Simulation summary

Task: estimate the DD-RSH-CAM with spin-orbit coupling result for KAg2PS4 (space group I-42m).
Answer: calculated energy band gap 3.0 eV
As measured, it has a band gap of 2.92 eV (powder, optical absorption edge).

Task: estimate the DD-r2SCANH with spin-orbit coupling result for TlCuZrS3 (space group Cmcm).
Answer: calculated energy band gap 1.5 eV

Task: estimate the HSE06 result for rhombohedral BiLiTe2 (space group R-3m).
Answer: calculated energy band gap 1.6 eV

Q: What does HSE06 give for LiCu3HfTe4 (space group P-43m)?
A: The calculated energy band gap is 2.3 eV.